Computed values

antiperovskite Ca3PbO (Pm-3m), +2% uniaxial strain along [110], other dimensions held by PBEsol0 => calculated bandgap 0.35 eV
LaTi2ScO6 (Cm, no. 8) by SevenNet-l3i5 (machine-learned potential) => lowest optical phonon frequency at Γ (imaginary shown as negative) -80.69 cm^-1
ordered KCl0.5Br0.5 (R-3m, no. 166), under biaxial strain of +1% in the (0001) plane by AM05 => mean atomic volume 34.7 Å3/atom
ordered CaTe0.5Se0.5 (P4mm, no. 99), P4mm ordering, 33% unlike pairs by GGA-PBEsol => formation enthalpy -1.81 eV/atom
BaSrTiNbO6 (F-43m, no. 216) by SevenNet-0 (machine-learned potential) => formation enthalpy -2.98 eV/atom
10H-zinc sulfide, under biaxial strain of +1.5% in the (0001) plane by HSE06@PBE => calculated lowest direct bandgap 3.225 eV [experimental value: unstrained ZnS (sphalerite, F-43m): band gap 3.54 eV (298 K)]
SnSSe, sheet by GLLB-SC => calculated bandgap 1.81 eV
disilicon dinitride oxide (Cmc21, no. 36) by GGA-PBEsol => mean atomic volume 12.0 Å3/atom [experimental value: volume 11.82 Å³/atom (diffraction)]
Al2NP (P3m1, no. 156) by PET-OMAD-S+D3(BJ) (machine-learned potential) => mean atomic volume 14.6 Å3/atom
WC-type niobium nitride by GGA-PBEsol => DOS within ~0.2 eV of E_F 0.116 states/eV per atom
RuRhNi (P3m1) by GGA-PBE (remark: doubtful) => magnetic moment per atom 0.11 μ_B/atom
Ga2Al3N4As (Imm2, no. 44) by r²SCAN => formation enthalpy -0.84 eV/atom